When Cd2SeTe in R3m (-2% biaxial strain in the (0001) plane) is calculated with PET-MAD-S 1.6+D3(BJ) (machine-learned potential) (remark: without LO-TO splitting), the ω_max(Γ) is 181 cm^-1.
We ran GFN1-xTB (tight binding) on Ge3Si in R-3m (+0.5% biaxial strain in the (0001) plane) (remark: without LO-TO splitting) and found that its ω_max(Γ) is 378 cm^-1.
We ran Tersoff (force field) on ordered Ge0.25Si0.75 in #26 (shear strain of +2.25% between the [001] and [100] directions) (remark: without LO-TO splitting) and found that its ω_max(Γ) is 524 cm^-1. When Ge0.25Si0.75 (diamond-type random alloy, Fd-3m) is measured, the highest zone-centre phonon is 502 cm⁻¹ (film, 300 K, Raman scattering).
When a 2D sheet of BiTeI (bismuth telluride iodide) is calculated with DFT (LDA) (remark: without LO-TO splitting), the ω_max(Γ) is 164 cm^-1.
When Zn2Cd2S3Se in #156 (ε_biax = +3% in the (0001) plane, all other strains zero) is calculated with DFT-PBEsol (remark: without LO-TO splitting), the ω_max(Γ) is 312 cm^-1.
We ran MEAM (force field) on TiAl (titanium monoaluminide) in #187 (ε_biax = +3% in the (0001) plane, all other strains zero) (remark: without LO-TO splitting) and found that its ω_max(Γ) is 414 cm^-1.
When Ag2KCs3Sb2 in #6 is calculated with DFT-PBE (remark: without LO-TO splitting), the ω_max(Γ) is 177 cm^-1.
We ran DFT-PBEsol on Mg2CdZnS4 in C2/m (remark: without LO-TO splitting) and found that its ω_max(Γ) is 306 cm^-1.
We ran DFT-PBE on ordered HgS0.5Se0.5 in #156 (-0.75% (0001) biaxial strain) (remark: without LO-TO splitting) and found that its ω_max(Γ) is 230 cm^-1.
When BaTiO3 (barium titanium oxide) in #221 (keeping the PbTiO3 lattice) is calculated with DFT (LDA) (remark: without LO-TO splitting), the ω_max(Γ) is 515 cm^-1. Experimentally, unstrained BaTiO3 (tetragonal perovskite, P4mm) has a highest zone-centre phonon of 520 cm⁻¹ (powder, 300 K, Raman spectroscopy).
We ran DFT-PBE on a 2D sheet of SbTe2 (remark: without LO-TO splitting) and found that its ω_max(Γ) is 192 cm^-1.
We ran DFT-r2SCAN on hexagonal close-packed ruthenium metal (+1.5% (0001) biaxial strain) (remark: without LO-TO splitting) and found that its ω_max(Γ) is 264 cm^-1.
When Cu2H2OS in #6 (+0.8% (001) biaxial strain) is calculated with DFT-PBE (remark: without LO-TO splitting), the ω_max(Γ) is 3608 cm^-1.
When CuPt-ordered InGaSb2 in R3m (+1% uniaxial strain along [11-20]) is calculated with DFT-PBEsol (remark: without LO-TO splitting), the ω_max(Γ) is 205 cm^-1.
We ran EAM (force field) on CoAg2Al in P3m1 (remark: without LO-TO splitting) and found that its ω_max(Γ) is 274 cm^-1.
We ran rigid-ion Morse (force field) on TiZrSr2O6 in #38 (remark: doubtful; without LO-TO splitting) and found that its ω_max(Γ) is 963 cm^-1.
When TiO2 (titania) in #137 is calculated with DFT-PBE (remark: without LO-TO splitting), the ω_max(Γ) is 633 cm^-1. In experiments on TiO2 (rutile, P42/mnm), the highest zone-centre phonon is 826 cm⁻¹ (Raman).
When Mo4Nb in #69 is calculated with WC (remark: without LO-TO splitting), the ω_max(Γ) is 258 cm^-1.
When GaS (gallium monosulfide) in #166 (-2.4% (0001) biaxial strain) is calculated with SevenNet-0+D3(BJ) (machine-learned potential) (remark: without LO-TO splitting), the ω_max(Γ) is 355 cm^-1. Experiment gives GaS (3R rhombohedral R-3m) a highest zone-centre phonon of 362 cm⁻¹ (film, Raman).
When CdS in P63/mmc (-1% uniaxial strain along [11-20]) is calculated with DFT-PBEsol (remark: without LO-TO splitting), the ω_max(Γ) is 265 cm^-1. In experiments on CdS (F-43m), the highest zone-centre phonon is 246 cm⁻¹ (film, 4.1 nm, 100 K, in situ resonant Raman).
When YNbO4 (yttrium orthoniobate) in #115 is calculated with MACE-MPA-0 (machine-learned potential) (remark: without LO-TO splitting), the ω_max(Γ) is 630 cm^-1. Experimentally, YNbO4 (M fergusonite (monoclinic), C2/c) has a highest zone-centre phonon of 815 cm⁻¹ (powder, Raman-active modes only, Raman spectroscopy).
When Zr2Zn in #139 is calculated with PET-OMat-S (machine-learned potential) (remark: without LO-TO splitting), the ω_max(Γ) is 195 cm^-1.
We ran DFT-PBE on ordered Sc0.5Al0.5N in #156 (remark: without LO-TO splitting) and found that its ω_max(Γ) is 654 cm^-1.
When BaNi2GeIn in #107 is calculated with PET-OMat-S (machine-learned potential) (remark: without LO-TO splitting), the ω_max(Γ) is 247 cm^-1.
We ran PET-OMAD-S+D3(BJ) (machine-learned potential) on a sheet of Bi2Te3 (remark: without LO-TO splitting) and found that its ω_max(Γ) is 162 cm^-1.
We ran DFT-PBEsol on Al4PN3 in P-43m (remark: without LO-TO splitting) and found that its ω_max(Γ) is 585 cm^-1.
When Sr2NaSiI in #99 is calculated with DFT-PBEsol (remark: without LO-TO splitting), the ω_max(Γ) is 278 cm^-1.
We ran MACE-MPA-0 (machine-learned potential) on VWSe4 in Cmmm (remark: without LO-TO splitting) and found that its ω_max(Γ) is 230 cm^-1.
We ran SevenNet-0 (machine-learned potential) on TlYO3 in #155 (keeping the YInO3 lattice) (remark: without LO-TO splitting) and found that its ω_max(Γ) is 572 cm^-1.
When B2 MgAg is calculated with PET-OMat-S (machine-learned potential) (remark: without LO-TO splitting), the ω_max(Γ) is 194 cm^-1.
We ran PET-OMAD-S (machine-learned potential) on a 2D sheet of SnSe2 (tin(IV) selenide) (biaxially strained in plane by +6%) (remark: without LO-TO splitting) and found that its ω_max(Γ) is 227 cm^-1.
When TaN (tantalum mononitride) in #194 is calculated with DFT-PBE (remark: without LO-TO splitting), the ω_max(Γ) is 651 cm^-1.